AuAg [R-3m], (11-20) surface, 4.4 Å film
functional: DFT-PBE
electron work function: 4.8 eV

(11-20)-oriented CoNiSi4 surface [#166], 5.7 Å film
functional: DFT-PBE
electron work function: 4.9 eV

(110)-oriented TiWNi2 surface [#123], 3.7 Å film
functional: DFT-PBEsol
electron work function: 4.1 eV

hexagonal graphite (carbon), sheet, 3 layers
functional: DFT-PBE
remark: doubtful
electron work function: 4.3 eV
lab value: C (P63/mmc): work function 4.8 eV (film, 7 layers, Kelvin probe force microscopy in ultra-high vacuum)

titanium monosilicide (TiSi), (110) film, about 7 Å thick, with N for the outermost Si
functional: DFT-PBE
electron work function: 3.4 eV

SnSi2CGe2 [Imm2], (010) surface, 7.8 Å film
functional: PBEsol+D3(BJ)
electron work function: 4.5 eV

(110)-oriented SrAg2 surface [#74], 4.1 Å film
functional: AM05
electron work function: 2.4 eV

MgBi, (11-20) film, about 9 Å thick, with Pb for the outermost Mg
functional: r²SCAN+D3(BJ)
remark: doubtful
electron work function: 3.6 eV